Computed values

compound; space group; case; theory; remark; result; experimental value
LiBiCl4; -; sheet; DFT-PBEsol; -; mean in-plane Young's modulus of the sheet 17.94 N/m; -
MgZn2O3; C2/m; +1.6% uniaxial strain along [100], other dimensions held; PET-OMat-S (machine-learned potential); -; "energy relative to the unstrained cell 2.082 meV/atom; uniaxial stress, positive in tension 4.176 GPa"; -
monoclinic SnCoCu2Se4; C2, #5; +1% equibiaxial strain in (001); DFT-PBE; -; "largest spin moment on one atom 2.057 μB; energy relative to the unstrained cell 1.390 meV/atom; mean in-plane stress, positive in tension 1.008 GPa"; -
orthorhombic Cu2PbBaO4; Amm2, #38; -; revTPSS; -; density of states within about 0.2 eV of the Fermi level 0.186 states/eV per atom; -
hexagonal MoSeTe; P6_3mc, #186; -; LDA (VWN); -; theoretical smallest direct gap 1.237 eV; -
beta-Sn3N4; -; initialized in the P63 phase; DFT-PBEsol; doubtful: the gap is so narrow that the bands may be crossed or inverted; theoretical smallest direct gap 0.105 eV; Sn3N4 (γ, spinel, Fd-3m): band gap 1.55 eV
orthorhombic GaB7N8; Imm2, #44; under 0.5 GPa; rev-vdW-DF2; -; mean electron effective mass 0.56 electron masses; -
CdI2-type PtSe2; -; -1.5% equibiaxial strain in (0001); PBE+D3(BJ); -; volume 19.6 Å³ per atom; unstrained PtSe2 (P-3m1): volume 20.18 Å³/atom (diffraction)
Zn2SnGeO6; R3; -; PBE0@PBE; -; theoretical smallest direct gap 4.183 eV; -
MgZnO2; P3m1; -0.8% biaxial strain in the (0001) plane; HSE06+D4; -; theoretical smallest direct gap 3.076 eV; MgZnO2 (alloy, P63mc): band gap 4.5 eV (film)
tetragonal Al2GaNi; P4_2/mnm, #136; -; DFT-PBE; -; "lattice constant a 6.223 Å; lattice constant c 6.512 Å"; -
Fe2PCl; -; free-standing 2D crystal, lattice fixed to that of Fe2AsCl; DFT-PBEsol; doubtful; work function 5.47 eV; -
cubic BaCl2; -; -; WC; -; theoretical band gap 5.45 eV; -
kagome LuMn6Sn6; P6/mmm; +2% biaxial strain in the (0001) plane, other dimensions held; WC; -; "density of states within about 0.4 eV of the Fermi level 0.671 states/eV per atom; spin polarisation near the Fermi level -16.23 %; largest spin moment on one atom 2.461 μB"; unstrained LuMn6Sn6 (P6/mmm): ordered moment 2.15 μB (for Mn, 2 K, neutron diffraction)
rhombohedral Ge3Si3N8; R3, #146; under uniaxial strain of +0.75% in the [0001] direction; DFT-PBEsol; -; volume 10.5 Å³ per atom; -
tetragonal GaScN2; P-4m2, #115; under uniaxial strain of +4.5% in the [100] direction; DFT-PBEsol; -; theoretical band gap 1.77 eV; -
Zr3WN4; P-6m2; -; PET-OMAD-S (machine-learned potential); -; volume 11.2 Å³ per atom; -
orthorhombic FeSb2; Pnnm, #58; -1.5% equibiaxial strain in (010); DFT-PBEsol; -; theoretical band gap 0.00 eV; unstrained FeSb2 (marcasite, Pnnm): band gap 0.03 eV (single crystal, electrical resistivity)
orthorhombic AlB2P3; Fmm2, #42; -; PBE+rVV10L; doubtful: it includes the strain energy of another functional's geometry; formation energy 0.14 eV per atom; -
tetragonal TiZrO4; I-4m2, #119; -1% equibiaxial strain in (001); DFT-PBEsol; -; volume 12.7 Å³ per atom; -
monoclinic MoW3S2Se6; Pm, #6; -; PBE+D3(BJ); -; formation energy -0.68 eV per atom; -
KNaH4N2; Pm; -; DFT (LDA); -; formation energy -0.52 eV per atom; -
orthorhombic CoFe7; Cmmm, #65; -; MACE-MPA-0 (machine-learned potential); -; "shear modulus (Hill average) 101.5 GPa; Young's modulus (Hill average) 262.5 GPa; Poisson's ratio (Hill average) 0.293; longitudinal speed of sound in a polycrystal 6.632 km/s; transverse speed of sound in a polycrystal 3.585 km/s; elastic Debye temperature 522.8 K"; -
tetragonal ZrCaO2S; P4/mmm, #123; -; MACE-MPA-0 (machine-learned potential); -; "elastic constant C44 21.60 GPa; Poisson's ratio (Hill average) 0.274; longitudinal speed of sound in a polycrystal 6.001 km/s; transverse speed of sound in a polycrystal 3.348 km/s; elastic Debye temperature 425.8 K"; -
wurtzite ZnTe; -; -; MACE-MPA-0+D3(BJ) (machine-learned potential); -; bulk modulus 52 GPa; ZnTe (F-43m): bulk modulus 51 GPa
Li6NbAsO8; P2; +2% uniaxial strain along [010]; DFT-PBEsol; -; "lattice constant a 4.972 Å; lattice constant b 6.056 Å; lattice constant c 5.043 Å; density 3.892 g/cm³; mean distance to the nearest neighbour 1.932 Å; shortest distance from Li to its first shell of neighbours 1.976 Å"; -
rhombohedral Ag5Ge2; R-3m, #166; -; MACE-MPA-0 (machine-learned potential); -; bulk modulus 72 GPa; -
orthorhombic Ti2HfBa3O9; Cmm2, #35; -; PBE0; -; theoretical smallest direct gap 4.758 eV; -
orthorhombic Zr2LaKO6; Pmm2, #25; -; SevenNet-0 (machine-learned potential); -; volume 14.8 Å³ per atom; -
monoclinic SnSiO4; P2, #3; -; DFT-PBEsol; -; mean electron effective mass 0.46 electron masses; -
hexagonal TiSiC2; P6_3mc, #186; sheared by +1.12% between the [1-100] and [0001] axes; DFT-PBE; -; theoretical band gap 1.02 eV; -
hexagonal AlGaB2N4; P-6m2, #187; under 2 GPa; PBE+D3(BJ); -; volume 10.7 Å³ per atom; -